compound, space group, system, expt., method, remark, result
MnFe2Al, I4/mmm, -, -, optB86b-vdW, doubtful: it includes the strain energy of another functional's geometry, formation enthalpy -0.23 eV/atom
HgTaNi2, P4/mmm, -, -, HSEsol, -, lowest zone-centre optic mode frequency (negative when imaginary) 75.97 cm-1
L12 CoNi3, Pm-3m, -, -, PET-OMat-S (machine-learned potential), doubtful: the cell is unstable against strain in DFT, compression modulus 190 GPa
ordered SrPd2As1.5Sb0.5, P-4m2, -, -, hybrid DFT (HSE06), doubtful: it includes the strain energy of another functional's geometry, formation enthalpy -0.88 eV/atom
Hf2AuAl, I4/mmm, -, -, DFT-PBEsol, -, elastic stiffness constant C13 118.1 GPa; elastic stiffness constant C33 213.7 GPa; elastic stiffness constant C44 91.72 GPa; Hill-averaged Poisson ratio 0.357; v_L (polycrystal) 3.838 km s⁻¹; transverse wave speed c_T in a polycrystalline solid 1.810 km s⁻¹
Al13P2, R-3m, -, -, PET-MAD-S 1.6 (machine-learned potential), -, V/N 24.4 A^3/atom
alpha-ThSi2-type LaSi2, -, -, "band gap = 0 eV (a metal, no gap)", hybrid DFT (HSE06), -, computed bandgap energy 0.00 eV
HgInPS, R3m, -, -, DFT-PBEsol, -, compression modulus 63 GPa
ordered ReS0.5Se0.5Te, P3m1, -, -, r²SCAN+rVV10, -, formation enthalpy 0.00 eV/atom
IrCo3Pt, R3m, -, -, PBEsol+DMFT, -, maximum long-time d-shell magnetic moment in the paramagnetic phase 1.025 μB; largest equal-time local magnetic moment of any d shell 1.707 μB; mass enhancement m*/m 2.179
CoCr2TiSe6, R3, -, -, PET-OMat-S (machine-learned potential), without LO-TO splitting, top zone-centre optical mode 261 cm-1
C3I3P3, R-3c, under 3 GPa pressure, -, r²SCAN+rVV10, -, hole effective mass (harmonic mean over directions) 0.982 mₑ